Q: What does r²SCAN+rVV10 give for AgFeSe2 [Pna21, no. 33]?
A: The volume per atom is 23.7 Å^3/atom.

Task: estimate the r²SCAN result for potassium tetrasilicate [C2, no. 5].
Answer: volume per atom 16.1 Å^3/atom
Experiment gives K2Si4O9 (P63/m) a volume of 12.00 Å³/atom (diffraction).

Q: What does optB86b-vdW give for SrO [P63/mmc]?
A: The volume per atom is 16.8 Å^3/atom.
When SrO (Fm-3m) is measured, the volume is 17.18 Å³/atom (diffraction).

Q: What does r²SCAN give for LaBiO2Cl2 [P4mm, no. 99]?
A: The volume per atom is 19.2 Å^3/atom.

Task: estimate the r²SCAN+rVV10 result for Zn2PdBr6 [C2].
Answer: volume per atom 28.7 Å^3/atom

Q: What does HSE give for anglesite (lead(II) sulfate)?
A: The volume per atom is 13.8 Å^3/atom.

Q: What does r²SCAN+rVV10 give for Hg2OCl [C2/m]?
A: The volume per atom is 22.0 Å^3/atom.
Experimentally, Hg2OCl (C2/c) has a volume of 20.13 Å³/atom (diffraction).

Q: What does GGA-PBEsol give for LiMgRhZn [F-43m, no. 216]?
A: The volume per atom is 14.2 Å^3/atom.

Task: estimate the r²SCAN result for Bi2Ti2SnAs2O12 [R3, no. 146].
Answer: volume per atom 13.3 Å^3/atom

Task: estimate the r²SCAN+rVV10 result for RhAsS [Pca21, no. 29].
Answer: volume per atom 16.2 Å^3/atom

Q: What does r²SCAN give for BaZn2Ge2 [I4/mmm]?
A: The volume per atom is 21.6 Å^3/atom.

Q: What does r²SCAN give for LiZn2AlTe4 [I-4, no. 82]?
A: The volume per atom is 29.1 Å^3/atom.